DFT results

compound, space group, case, observed, theory, remark, result
hexagonal SnSe, P63mc, -, SnSe (Fm-3m): volume 27.27 Å³/atom (diffraction), r²SCAN+rVV10, -, atomic volume 28.8 Å^3/atom
monoclinic Bi6In3CaSr2, C2/m, -, -, HISS+SOC, -, electronic density of states near the Fermi level (within about 0.4 eV) 0.413 states/eV per atom
triclinic AlPOSe3, P1, -, -, r²SCAN+D3(BJ), -, static dielectric constant ε0 7.2
anatase (TiO2), -, under uniaxial strain of -0.8% in the [001] direction, unstrained TiO2 (I41/amd): volume 11.36 Å³/atom (diffraction), Buckingham (force field), -, atomic volume 11.3 Å^3/atom
TaN, P-62m, at 4 GPa, "TaN (ε, hexagonal, P-62m) at ambient pressure: band gap 0 eV (a metal, no gap)", HISS, -, computed energy gap 0.00 eV
rhombohedral perovskite AlBiO3, -, -, "static permittivity 94.2 (rhombohedral, ceramic, 298 K)", r²SCAN+D3(BJ), -, static dielectric constant ε0 51.3
tetragonal TlAg2BSe4, I-4, -, -, MACE-MPA-0 (machine-learned potential), -, atomic volume 24.7 Å^3/atom
rhombohedral NiMo3Ta2, R-3m, -, -, MACE-MPA-0 (machine-learned potential), without LO-TO splitting, highest-frequency Γ mode without LO–TO splitting 252 cm⁻¹
monoclinic BaGeAs2O8, C2/m, -, -, SevenNet-l3i5+D3(BJ) (machine-learned potential), -, heat of formation -1.75 eV atom⁻¹
orthorhombic Pb3Fe3Ru3TiHf2, Imm2, -, -, SevenNet-0 (machine-learned potential), -, wavenumber of the lowest-lying optical phonon at the Brillouin zone centre (negative if imaginary) -66.06 cm⁻¹
tetragonal CuKI2, I-42d, -, -, HSE06, -, wavenumber of the lowest-lying optical phonon at the Brillouin zone centre (negative if imaginary) 20.48 cm⁻¹
tetragonal TlAgSiSe4, I-4, -, -, GGA-PBEsol, -, compression modulus 33 GPa
rhombohedral MgPbSSe, R3m, -, -, GGA-PBEsol, -, atomic volume 22.9 Å^3/atom
tetragonal In2PBi, I-42d, -, -, r²SCAN, -, heat of formation -0.19 eV atom⁻¹
orthorhombic BaSe3, Cmcm, -, -, PET-OMat-S+D3(BJ) (machine-learned potential), -, compression modulus 21 GPa
orthorhombic SnCu2SiO6, Pmm2, lattice fixed to that of Cu2SnGeO6, -, HSEsol, -, computed energy gap 2.59 eV
CaF2-type Al2Pt, -, under uniaxial strain of -2.4% in the [111] direction, -, GGA-PBEsol, without LO-TO splitting, highest-frequency Γ mode without LO–TO splitting 304 cm⁻¹
cubic AlTe, Fm-3m, lattice fixed to that of GaTe, -, r²SCAN, -, nearest-neighbor distance averaged over all atoms 2.930 Å; mean distance d_avg of the 6 nearest atoms from the Al site 2.930 Å
rhombohedral Sn3S5Se, R3, -, -, LDA, -, atomic volume 22.3 Å^3/atom
trigonal ThMgBr6, P-31m, -, -, BEEF-vdW, doubtful, effective mass of electrons 8.96 m_0
TaNbPt2, C2/m, -, -, HSE12s, -, atomic volume 16.0 Å^3/atom
tetragonal Ga2AgLiS4, I-42m, -, -, PET-OMAD-S+D3(BJ) (machine-learned potential), -, atomic volume 19.4 Å^3/atom
rhombohedral Zn3Hg2S4Se, R3m, -, -, r²SCAN, -, atomic volume 22.6 Å^3/atom
tetragonal ScY2MgAs, P4/mmm, -, -, r²SCAN, -, wavenumber of the lowest-lying optical phonon at the Brillouin zone centre (negative if imaginary) 75.65 cm⁻¹
tetragonal Ga2Ba3O6, I4/mmm, lattice fixed to that of Sr3Ga2O6, -, HSE06, without LO-TO splitting, highest-frequency Γ mode without LO–TO splitting 701 cm⁻¹
rhombohedral Al2GaSc2N5, R3m, -, -, HSE06, -, computed energy gap 1.80 eV
tetragonal BiYO2I2, P4mm, (001) in-plane biaxial strain of +2%, -, r²SCAN+D3(BJ), -, computed energy gap 2.12 eV
tetragonal V3S2, I4/mmm, -, -, HSE06, doubtful: it includes the strain energy of another functional's geometry, heat of formation -0.83 eV atom⁻¹
trigonal TiZrHfSe6, P312, -, -, LDA, -, atomic volume 22.1 Å^3/atom
SiBr3, R-3, at 3 GPa, -, GW (G0W0@HSE06), -, computed energy gap 6.49 eV
HfSn4S10, C2/m, -, -, M06-SX, -, computed Eg (direct) 2.349 eV
monoclinic V2Mg2IBr7, Cm, -, -, HLE17, not the ground state, largest single-site spin moment (m_max) 2.823 μ_B